Simulation summary

Formula; Space group; expt.; Theory; Remark; Result
Ca2AsP7; P1, triclinic; -; r2SCAN meta-GGA; -; "hole effective mass mh* harmonically averaged over directions 0.574 m₀; VRH shear modulus G 24.83 GPa; isotropic Young's modulus in the Voigt–Reuss–Hill (VRH) scheme 64.12 GPa; Poisson's ratio νH in the Hill approximation 0.291; aggregate compressional wave velocity VP 5.680 km s⁻¹"
Al2LiNaSe4; I-4, tetragonal; -; DFT-LDA; -; hole effective mass mh* harmonically averaged over directions 0.594 m₀
Mg2SiTe2Se2; Fmm2; -; r²SCAN+D4; -; "hole effective mass mh* harmonically averaged over directions 0.802 m₀; maximum zone-centre vibrational frequency of the computational cell 414.3 cm-1; Mg2SiSe4–Mg2SiTe4 mixing energy (I-42m endmembers as reference) 8.396 meV per atom"
Ag2SrTe2; P-3m1, trigonal; -; WC; -; hole effective mass mh* harmonically averaged over directions 0.196 m₀
GaAlMg3O6; R3m, rhombohedral; -; SOGGA; doubtful; hole effective mass mh* harmonically averaged over directions 3.167 m₀
NbIn2CsTe4; I-42m, tetragonal; -; DFT (PBEsol); -; "hole effective mass mh* harmonically averaged over directions 0.378 m₀; VRH shear modulus G 5.76 GPa; isotropic Young's modulus in the Voigt–Reuss–Hill (VRH) scheme 15.51 GPa; elastic stiffness constant C11 45.21 GPa; elastic stiffness constant C12 11.30 GPa; elastic stiffness constant C13 6.56 GPa"
MgAlGaSnAs4; I-4; -; TM; -; "hole effective mass mh* harmonically averaged over directions 0.200 m₀; MgGa2SnAs4–MgAl2SnAs4 mixing energy (I-42m endmembers as reference) 1.066 meV per atom"
Al6ScInN8; P3m1, trigonal; -; DFT (PBEsol); -; "hole effective mass mh* harmonically averaged over directions 0.832 m₀; VRH shear modulus G 80.00 GPa; isotropic Young's modulus in the Voigt–Reuss–Hill (VRH) scheme 209.1 GPa; elastic stiffness constant C11 313.2 GPa; elastic stiffness constant C12 120.5 GPa"
Mo2SSe2Te; R3m, rhombohedral; -; r²SCAN+D3(BJ)-ATM; -; hole effective mass mh* harmonically averaged over directions 0.982 m₀
Ba4CaSe3S2; Cm, monoclinic; -; DFT (PBEsol); -; hole effective mass mh* harmonically averaged over directions 0.491 m₀
IrCsSe2; P-3m1, trigonal; -; AK13; -; hole effective mass mh* harmonically averaged over directions 0.955 m₀
Sc2BrCl5; P1; -; r²SCAN+D3(BJ); -; "hole effective mass mh* harmonically averaged over directions 2.061 m₀; maximum zone-centre vibrational frequency of the computational cell 351.9 cm-1; ScBr3–ScCl3 mixing energy (R-3 endmembers as reference) 1.967 meV per atom"
ThSrCl6; R-3, rhombohedral; -; r2SCAN meta-GGA; doubtful; hole effective mass mh* harmonically averaged over directions 3.857 m₀
AlInZn3SeS5; R3, rhombohedral; -; DFT (PBEsol); -; "hole effective mass mh* harmonically averaged over directions 0.724 m₀; VRH shear modulus G 25.40 GPa; isotropic Young's modulus in the Voigt–Reuss–Hill (VRH) scheme 64.96 GPa; elastic stiffness constant C11 77.39 GPa; elastic stiffness constant C12 33.15 GPa; elastic stiffness constant C13 27.63 GPa"
Al2IClBr4; P1, triclinic; -; TASK; doubtful; hole effective mass mh* harmonically averaged over directions 1.426 m₀
KRbSeS; P3m1, trigonal; -; WC; -; hole effective mass mh* harmonically averaged over directions 1.817 m₀
Ga2BiLaO6; Imm2, orthorhombic; -; r2SCAN meta-GGA; doubtful: two programs disagree under PBEsol; hole effective mass mh* harmonically averaged over directions 2.721 m₀
AlGaB2N4; R3m, rhombohedral; -; r2SCAN meta-GGA; -; hole effective mass mh* harmonically averaged over directions 0.637 m₀
SrSi2 (strontium disilicide); Pnma, orthorhombic; SrSi2 (P4132): hole mass = 0.171 m_e (single crystal, Shubnikov-de Haas); DFT (PBEsol); -; "hole effective mass mh* harmonically averaged over directions 0.301 m₀; VRH shear modulus G 24.68 GPa; isotropic Young's modulus in the Voigt–Reuss–Hill (VRH) scheme 61.27 GPa; maximum zone-centre vibrational frequency of the computational cell 487.2 cm-1; Poisson's ratio νH in the Hill approximation 0.241; aggregate compressional wave velocity VP 4.725 km s⁻¹"
NbTaCd4N6; C2, monoclinic; -; DFT (PBEsol); doubtful; hole effective mass mh* harmonically averaged over directions 1.376 m₀
AuNO3; R-3c, rhombohedral; -; DFT (PBEsol); -; hole effective mass mh* harmonically averaged over directions 1.450 m₀
Zn2SiO4 (zinc silicate); P-3m1, trigonal; -; r2SCAN meta-GGA; -; hole effective mass mh* harmonically averaged over directions 1.321 m₀
SnBaSeO6; P312, trigonal; -; DFT (PBEsol); doubtful; hole effective mass mh* harmonically averaged over directions 3.326 m₀
Hf2GePtS8; C2/m, monoclinic; -; mTASK; doubtful; hole effective mass mh* harmonically averaged over directions 0.857 m₀
Bi4SSe5; C2/m, monoclinic; -; r2SCAN meta-GGA; doubtful; hole effective mass mh* harmonically averaged over directions 0.614 m₀
Ca3ZnO4; Pm; -; DFT (PBEsol); doubtful; hole effective mass mh* harmonically averaged over directions 1.586 m₀
BiFrCl6; R-3, rhombohedral; -; DFT (PBEsol); doubtful; hole effective mass mh* harmonically averaged over directions 3.065 m₀
BiZnCsF6; P312, trigonal; -; DFT (PBEsol); doubtful: two programs disagree under PBEsol; hole effective mass mh* harmonically averaged over directions 5.893 m₀
GaNaSe2; I-42d, tetragonal; -; DFT (PBEsol); -; hole effective mass mh* harmonically averaged over directions 0.448 m₀
Pb3S2Se; P-3m1; -; TASK; doubtful; hole effective mass mh* harmonically averaged over directions 0.178 m₀
IrKSe2; R-3m, rhombohedral; -; WC; -; hole effective mass mh* harmonically averaged over directions 0.834 m₀
Mg5SSe4; R3m, rhombohedral; -; DFT (PBEsol); -; "hole effective mass mh* harmonically averaged over directions 0.610 m₀; VRH shear modulus G 15.53 GPa; isotropic Young's modulus in the Voigt–Reuss–Hill (VRH) scheme 42.15 GPa; elastic stiffness constant C11 75.24 GPa; elastic stiffness constant C12 38.52 GPa"